Calculated properties

* sodium yttrium bismuth telluride (Na2YBiTe4) (P2/m, #10), (100) biaxial strain, ε = +1%: mBJ calculated smallest direct gap 1.938 eV
* Cu2SiS3 (Cmc21): r2SCAN calculated smallest direct gap 1.758 eV [experiment: Cu2SiS3 (Cc): band gap = 2.56 eV (powder)]
* InNbO4 (P2/c), at 4 GPa: DD-RSH-CAM calculated smallest direct gap 6.326 eV
* lutetia (Pbcn, #60): PBEsol calculated smallest direct gap 3.997 eV [experiment: Lu2O3 (Ia-3): band gap = 5.5 eV]
* magnesium orthotitanate (C2/m, #12): OFR2 calculated smallest direct gap 2.802 eV
* Pb3MgSe2Te2 (R3m): HSE06 calculated smallest direct gap 1.027 eV
* GaInCdSe2Te2 (C2, #5), at p = 4 GPa: HSE06 calculated smallest direct gap 1.908 eV
* SiGeCl4 (Pmn21), +1% biaxial strain in the (100) plane: HISS calculated smallest direct gap 3.283 eV
* PbK2Se2O8 (R-3m, #166), (11-20) biaxial strain, ε∥ = -2.4%, ε⊥ = 0: HSE06 calculated smallest direct gap 5.736 eV
* TiGe3C4 (R3m), on the lattice of TiSi3C4: r2SCAN calculated smallest direct gap 1.946 eV
* PbAg2SiTe4 (I-42m, #121): HSE06 calculated smallest direct gap 1.585 eV, hole mass (harmonic mean over directions) 0.325 m_e
* RbO2Cl (Cmcm, #63), (001) biaxial strain, ε∥ = +1%, ε⊥ = 0: HSE06 calculated smallest direct gap 4.699 eV
* zinc hafnium nitride (ZnHfN2) (P3m1, #156): HSE06 calculated smallest direct gap 3.810 eV
* zirconium tin sulfide (Zr2SnS6) (C2/m, #12), using the Zr2TiS6 cell parameters: HSE06 calculated smallest direct gap 1.806 eV
* aluminium selenide (P3m1, #156): DD-RSH-CAM calculated smallest direct gap 2.952 eV [experiment: Al2Se3 (defect wurtzite, P63mc): band gap = 3.1 eV (300 K)]
* cesium palladium bromide (CsPdBr3) (C2/m, #12): HSE06 calculated smallest direct gap 2.706 eV
* Cs2SrZnI2Br4 (I4/mmm): HSE06 calculated smallest direct gap 3.543 eV
* Hg4Pb2Se3S3 (P1, #1), (001) biaxial strain, ε = +1%: HSE06 calculated smallest direct gap 2.066 eV
* cadmium cyanamide (R-3m, #166), ε_[11-20] = +0.75%, uniaxial: BLYP calculated smallest direct gap 2.246 eV
* CaAl2Te4 (I422): BEEF-vdW calculated smallest direct gap 1.494 eV
* Sn4SSeTe2 (R3m, #160), (11-20) biaxial strain, ε = +3.6%: HSE06 (remark: doubtful: the cells may differ in a second way, such as a distortion that only some of them made, so their differences needn't come from the stated change) calculated smallest direct gap 0.544 eV
* HfRb2Cl2I4 (C2/m, #12): HSEsol calculated smallest direct gap 3.290 eV, hole mass (harmonic mean over directions) 1.148 m_e
* scandium tantalum nitride (ScTaN2) (R3m, #160): HSE06 (remark: doubtful) calculated smallest direct gap 0.667 eV
* rock-salt SrO (Fm-3m), +2.4% biaxial strain in the (110) plane: HSE06 calculated smallest direct gap 4.868 eV [experiment: unstrained SrO (NaCl type, Fm-3m): smallest direct gap = 5.79 eV (single crystal, 2 K, direct gap at X point)]
* HfSi2O6 (Cm): LDA calculated smallest direct gap 2.735 eV
* PbCdSnS3 (P3m1): WC calculated smallest direct gap 0.334 eV
* magnesium cadmium oxide (Mg3CdO4) (C2/m, #12), using the Mg3ZnO4 cell parameters: DD-r²SCANH calculated smallest direct gap 6.446 eV
* N2S3O2 (C2/c, #15), at p = 8 GPa: HSE06+D3(BJ) calculated smallest direct gap 1.767 eV
* CsH2N (Cm, #8): r2SCAN calculated smallest direct gap 2.457 eV
* hafnium tin oxide (HfSnO4) (C2/m, #12): HSE06+D3(BJ) calculated smallest direct gap 4.236 eV
* sodium thallium niobium oxide (Na2TlNbO4) (I-42m, #121), (001) biaxial strain, ε = -2%: r²SCAN+D3(BJ) calculated smallest direct gap 3.958 eV
* WMo3Se4Te4 (P3m1), +2.25% shear strain between [1-100] and [11-20]: HSE06+D3(BJ) calculated smallest direct gap 0.789 eV